DFT results

Mo2 O11 Ta2 (space group No. 166)
functional: PBE+D3(BJ)
D_calc: 5.145 g/cm3
average nearest-neighbor distance: 1.812 Å
lattice parameter a: 5.672 Å
lattice constant c: 25.36 Å
mean distance d_avg of the 6 nearest atoms from the Ta site: 1.983 Å
experiment: a = 5.627, c = 25.142 Å (single crystal, X-ray diffraction)

Al1 In1 O3 (space group No. 155)
functional: HSE06@PBE
calculated Eg^dir: 4.494 eV

Cd1 Mg3 O4 (space group No. 221), -0.5% equibiaxial strain in (111)
functional: AM05
electron effective mass m*: 0.26 m_0

Ba1 O6 Sr1 Zr2 (space group No. 25)
functional: vdW-DF
remark: doubtful
reciprocal of the direction-averaged inverse hole effective mass: 1.619 m_0

4H-Ag (space group No. 194), +4.5% shear deformation between [0001] and [11-20]
functional: SCC-DFTB (tight binding)
mean Fermi velocity ⟨vF⟩: 10.96 10⁵ m/s
energy difference ΔE with respect to the unstrained lattice: 1.138 meV/atom
shear stress: 0.449 GPa

Al2 Cu1 O2 S2 (space group No. 74), +1.5% uniaxial strain parallel to [010]
functional: PBEsol
density of states N(E) averaged over approximately EF ± 0.4 eV: 0.259 states/eV per atom
energy difference ΔE with respect to the unstrained lattice: 0.881 meV/atom
uniaxial stress (tension positive): 1.631 GPa

K1 O6 Te2 (space group No. 227)
functional: SevenNet-0 (machine-learned potential)
formation energy per atom: -1.20 eV per atom

L21 TiCo2Sn, +2% uniaxial strain parallel to [110]
functional: PBE
calculated bandgap energy: 0.00 eV

Li5 O5 Ta1 (space group No. 12)
functional: HSE06@PBE
calculated bandgap energy: 5.69 eV

Al1 As1 Cl1 Cu1 (space group No. 160), +1.2% equibiaxial strain in (0001)
functional: PBEsol+U
volume: 21.6 Å3/atom

MgSO4 (space group Cmcm), +3.6% shear strain between [010] and [100]
functional: HSE06@PBE
calculated Eg^dir: 7.518 eV

Hf1 O4 Zr1 (space group No. 115), pressurized to 3 GPa
functional: r2SCAN
electron effective mass m*: 0.88 m_0